We ran HSE06 on CsSnH [P21/m] and found that its calculated band gap is 0.97 eV.
When ordered Zn0.5Cd0.5Se [P3m1] (periodic 1/1 multilayer) is calculated with r²SCAN, the cell volume per atom is 25.7 Å3/atom.
When SrSnO3 (strontium stannate) [R-3c] is calculated with rigid-ion Morse (force field), the cell volume per atom is 13.4 Å3/atom. In experiments on SrSnO3 (Pnma), the volume is 13.13 Å³/atom (diffraction).
When ordered TaSi0.5Ge1.5 [Cm] is calculated with r²SCAN, the electron-phonon resistivity at 300 K is 10.8 micro-ohm cm. In the lab, TaSi0.5Ge1.5 (alloy, P6222) shows a resistivity of 46 μΩ cm (298 K).
When rhombohedral BiAlO3 [R3c] is calculated with HSE06, the E_form is -2.13 eV/atom.
When NaGdSe2 [R-3m] ((0001) plane strained biaxially by -2.4%) is calculated with PBEsol0, the magnetic moment is 1.75 μB per atom.
We ran PBEsol+D3(BJ) on Ag2MgSiO4 [C2/m] and found that its me* is 0.40 m0.
We ran HSE06 on Mg2NiN2 [C2/m] ((001) plane strained biaxially by +1.5%) (remark: doubtful) and found that its calculated min. direct gap is 1.103 eV.
When HgO [P3221] is calculated with GW (G0W0@HSE06), the calculated band gap is 2.58 eV. In experiments on HgO (Pnma), the band gap is 1.9 eV (powder).
We ran HSE06 on CuInSi2O6 [R32] and found that its lowest q = 0 optical phonon frequency ν_opt (minus sign if imaginary) is -42.80 cm^-1.
When marcasite-type ruthenium dinitride is calculated with HSEsol, the cell volume per atom is 8.6 Å3/atom.
We ran LDA on Y2Ag4Ga3Si [Amm2] and found that its calculated band gap is 0.00 eV.
When NaAuTe [F-43m] is calculated with PBEsol, the lattice constant a is 6.645 Å, the mass density is 7.868 g/cm³ and the mean nearest-neighbor separation is 2.877 Å.
We ran r²SCAN on La2PtCu [Amm2] (-1.2% biaxial strain in the (100) plane) and found that its maximum first-shell Cu–neighbour separation r_max is 3.148 Å and its lattice strain perpendicular to the (100) planes is 1.568 %.
When GeBiSe3 [P-31m] is calculated with r2SCAN+rVV10 (remark: doubtful: it includes the strain energy of another functional's geometry), the E_form is -0.38 eV/atom.
When L12 Ni3Pd [Pm-3m] is calculated with rVV10, the lowest q = 0 optical phonon frequency ν_opt (minus sign if imaginary) is 157.2 cm^-1.